First-principles data

K3AlZrBr10 (space group P1, No. 1) was studied in r2SCAN meta-GGA, where its mean atomic volume equals 37 Å3/atom.

lutetium thiophosphate (space group P21/c, No. 14) was studied in r2SCAN+rVV10, where its mean atomic volume equals 23 Å3/atom. In the lab, it shows a volume of 22.95 Å³/atom (diffraction).

Within r2SCAN+U, FeAlF6 (space group R-3, No. 148) is found to have a mean atomic volume of 12 Å3/atom.

Within r2SCAN+U, Fe3Cr3O8 (space group Pmma, No. 51) is found to have a mean atomic volume of 11 Å3/atom.

bismuth selenoiodide (space group P3m1, No. 156) was studied in r2SCAN meta-GGA, where its mean atomic volume equals 37 Å3/atom. Measurements on BiSeI (Pnma) find a volume of 32.34 Å³/atom (293 K, diffraction).

Within r2SCAN meta-GGA, C36 TiCr2 (space group P63/mmc) is found to have a mean atomic volume of 13 Å3/atom. In the lab, it shows a volume of 14.05 Å³/atom (diffraction).

CoFeGaO4 (space group P4122) was studied in r2SCAN+U, where its mean atomic volume equals 10 Å3/atom.

Within r2SCAN+rVV10, TeF4 (space group P212121) is found to have a mean atomic volume of 16 Å3/atom. In experiments on it, the volume is 16.07 Å³/atom (diffraction).

MgPtF6 (space group R-3, No. 148) was studied in r2SCAN meta-GGA, where its mean atomic volume equals 12 Å3/atom.

Within r2SCAN+rVV10, CsNb3Te3 (space group P21/m, No. 11) (ISPIN = 1) is found to have a mean atomic volume of 31 Å3/atom.

CrTi2VO8 (space group Cmmm, No. 65) was studied in r2SCAN meta-GGA, where its mean atomic volume equals 10 Å3/atom.

Within r2SCAN meta-GGA, Zr3FeCo4 (space group Im-3m) is found to have a mean atomic volume of 15 Å3/atom.

NaCl-type lithium bromide was studied in r2SCAN+rVV10, where its mean atomic volume equals 20 Å3/atom. Experiment gives LiBr (Fm-3m) a volume of 20.81 Å³/atom (diffraction).

Ti5NbCo2 (space group P-4m2, No. 115) was studied in DFT (PBE), where its mean atomic volume equals 15 Å3/atom.

Li4FeCl6F (space group F-43m) was studied in r2SCAN+U, where its mean atomic volume equals 22 Å3/atom.

Within r2SCAN meta-GGA, CsRhF4 (space group I4/mcm, No. 140) is found to have a mean atomic volume of 16 Å3/atom.

BaGaAlTe4 (space group P4/nbm, No. 125) was studied in r2SCAN+rVV10, where its mean atomic volume equals 35 Å3/atom.

nickel phosphorus triselenide (space group R-3, No. 148) was studied in r2SCAN+rVV10, where its mean atomic volume equals 21 Å3/atom.

Within DFT (PBEsol), LiTiMnH6 (space group F-43m, No. 216) is found to have a mean atomic volume of 6 Å3/atom.

SrHf(BO3)2 (space group R-3, No. 148) was studied in DFT (PBE), where its mean atomic volume equals 12 Å3/atom.

Within r2SCAN+U, PbFeO4 (space group P2/c, No. 13) is found to have a mean atomic volume of 12 Å3/atom.

LaSeS (space group P21/c, No. 14) was studied in r2SCAN meta-GGA, where its mean atomic volume equals 25 Å3/atom.

NaGaTe2 (space group I4/mcm, No. 140) was studied in HSEsol, where its mean atomic volume equals 28 Å3/atom.

Within r2SCAN0, Fr2KLaCl6 (space group R-3, No. 148) is found to have a mean atomic volume of 38 Å3/atom.

Ta2WB2 (space group P4/mbm, No. 127) was studied in DFT (PBE), where its mean atomic volume equals 12 Å3/atom.

Within r2SCAN meta-GGA, GdOs2Si2 (space group I4/mmm, No. 139) is found to have a mean atomic volume of 17 Å3/atom.

Within DFT (PBE), NaMnSe2 (space group I-42d, No. 122) is found to have a mean atomic volume of 24 Å3/atom.

Co2Ge3Se8 (space group I-4, No. 82) was studied in r2SCAN meta-GGA, where its mean atomic volume equals 25 Å3/atom.

Within DFT (PBE), NaH (space group Fm-3m) is found to have a mean atomic volume of 14 Å3/atom. In experiments on it, the volume is 14.53 Å³/atom (diffraction).

Within r2SCAN meta-GGA, calcium zirconium borate (space group R-3, No. 148) is found to have a mean atomic volume of 11 Å3/atom.

RbCuMnTe2 (space group I-4m2, No. 119) was studied in r2SCAN+rVV10, where its mean atomic volume equals 28 Å3/atom.

Mn2F5 (space group Pc, No. 7) was studied in r2SCAN+U, where its mean atomic volume equals 17 Å3/atom.